HSEsol gives MgTe (space group Pm-3n) a net magnetization of 0.00 μ_B/atom.
r2SCAN+rVV10 gives MoO(PO$_4$) (space group P4/n) a calculated E$_g$ (direct) of 1.35 eV.
DFT-r2SCAN gives Hf$_2$Nb$_2$BC$_3$ (space group P4/mmm) a net magnetization of 0.00 μ_B/atom.
r2SCAN+rVV10 predicts that dolomite-type MgSn(BO$_3$)$_2$ has a net magnetization of 0.00 μ_B/atom.
r2SCAN+U+rVV10 gives NaVBr$_3$ (space group R3c) a net magnetization of 0.60 μ_B/atom.
r2SCAN+rVV10 predicts that LaBeCl$_5$ (space group C2/c) has an average volume per atom of 25.2 A^3/atom.
r2SCAN+rVV10 gives BaRuF6 (space group R-3) a formation energy per atom of -2.95 eV atom⁻¹.
r2SCAN+rVV10 gives CdAl$_3$P$_3$Se (space group P3m1) a net magnetization of 0.00 μ_B/atom.
DFT-PBE predicts that NiHf(BO3)2 (space group R-3) has a density of 5.95 g/cm^3, an E$_{hull}$ (compound itself excluded from the hull) of 49 meV per atom and an atomization energy per atom of 6.58 eV atom⁻¹.
r2SCAN+rVV10 gives CrRuP$_4$ (space group P2/m) a formation energy per atom of -0.54 eV atom⁻¹.
G0W0 from r2SCAN predicts that corundum-type Rh$_2$O$_3$ (start: r²SCAN) has a smallest direct quasiparticle gap from G0W0 on top of r2SCAN of 1.80 eV and an energy difference between the lowest direct and fundamental quasiparticle gaps (G₀W₀, r²SCAN starting point) of 0.17 eV. Experimentally, Rh2O3 (III, Pbca) has a band gap of 1.2 eV.
DFT-r2SCAN gives BaLaScO4 (space group P21) a density of 5.81 g/cm^3, an E$_{hull}$ (compound itself excluded from the hull) of 37 meV per atom and an atomization energy per atom of 6.57 eV atom⁻¹.
DFT-r2SCAN predicts that V$_2$O$_5$ (space group C2) (NM calculation) has an average volume per atom of 19.0 A^3/atom. Experiment gives V2O5 (Pmmn) a volume of 12.80 Å³/atom (292 K, diffraction).
r2SCAN+rVV10 predicts that CsMnAs (space group P4/nmm) has an average volume per atom of 28.2 A^3/atom.
DFT-r2SCAN gives Mg$_3$Sc$_2$Si$_3$O$_{12}$ (space group I-42d) a density of 3.46 g/cm^3, an E$_{hull}$ (compound itself excluded from the hull) of 26 meV per atom and an atomization energy per atom of 6.32 eV atom⁻¹.
DFT-HSE06 predicts that alpha-GaAsO4 (space group P3121) has a calculated bandgap energy of 5.44 eV.